HSE06 run on Cu2GeSe3 (P31m) (remark: doubtful: it includes the strain energy of another functional's geometry) finished: formation energy = -0.24 eV/atom; vs experiment: Cu2GeSe3 (Cc): formation enthalpy -173.9 kJ/mol (powder, 298 K, EMF with a solid Cu+ electrolyte)
r2SCAN+SOC run on cubic Al2Pd (Fm-3m) finished: formation energy = -0.64 eV/atom
LDA run on PbSn3Te4 (Cmmm) finished: formation energy = -0.27 eV/atom
HSE06 run on orthorhombic Al4RhCu3 (Cmmm) (remark: doubtful: it includes the strain energy of another functional's geometry) finished: formation energy = -0.52 eV/atom